DFT results

formula; symmetry; case; method; volume [Å³ per atom]; lab value
Ga2ZnSe4; P-42m; -; HSE; 24.3; -
Ga5InSr4Si2; Imm2; -; HSE; 26.0; -
Bi2Li2O2SSe; P4mm; -; r2SCAN+rVV10; 16.9; -
CuBa2Si; R3m; -; r²SCAN; 37.1; -
Mo3CrZrTa; R3m; -; PET-OMat-S (machine-learned potential); 16.9; -
ScAl2Si2; P-3m1; -; r2SCAN-L; 18.3; -
KN3; R-3m; -; GGA-PBEsol; 20.2; KN3 (I4/mcm): volume = 16.62 Å³/atom (diffraction)
Cu2CdCl4; P-42m; -; MS-B86bl; 25.1; -
GaInSe2Te; Cm; -2.25% equibiaxial strain in (001); LDA; 26.2; -
HfBaN2; I-42d; -; GGA-PBEsol; 18.6; -
ZrY2N3; P-3m1; -; r2SCAN+D3(BJ); 13.5; -
Co2CaP2; I4/mmm; -; BEEF-vdW; 14.2; -
NiSr2BaSi2O8; P-3m1; -; CAM-B3LYP; 13.1; -
Mg4RbSb3; P4/mmm; -; GGA-PBEsol; 30.6; -
chalcopyrite SnMgAs2; I-42d; -; HISS+SOC; 27.3; -
Hf2C; P-3m1; -; AM05; 16.1; -
Cd2HgMg2S5; I-4m2; at 1.5 gigapascals; MS-PBEl; 24.3; -
In2MgGeO6; R3; -; r²SCAN; 11.0; -
stibnite Sb2S3; Pnma; ε_[001] = +1%, uniaxial; HSE06+D3; 24.7; unstrained Sb2S3 (Pnma): volume = 24.25 Å³/atom (diffraction)
Cu2SrO2; I41/amd; ε_[110] = -0.8%, uniaxial; LDA; 13.6; -
NaK2RbCl4; P2/m; -; TM; 29.4; -
ZnPtHfMg; F-43m; +0.75% equibiaxial strain in (001); HSE12s; 17.1; -
Mg4Te3O; P-43m; -; rVV10; 26.9; -
La3SeS2; P-3m1; -; HSE; 26.1; -
CaMnSiCO6; R3; -; HSE; 12.2; -
GeSi3; Pmmn; -1.5% equibiaxial strain in (001); LDA; 20.0; -
AlHg2AgS4; I-42m; -; SOGGA11-X; 24.3; -
BeSiB; F-43m; -; GGA-PBEsol; 9.7; -
Sn7Ge3PbSi; P3m1; at 3 GPa; HSE; 29.4; -
Sc2CuO; R3m; +1.5% equibiaxial strain in (0001); r²SCAN; 14.8; -
Ta2Nb3WC4; Pm; -; PET-MAD-S 1.6 (machine-learned potential); 12.6; -
VTiC2; P4/mmm; -; r2SCAN-L; 9.5; -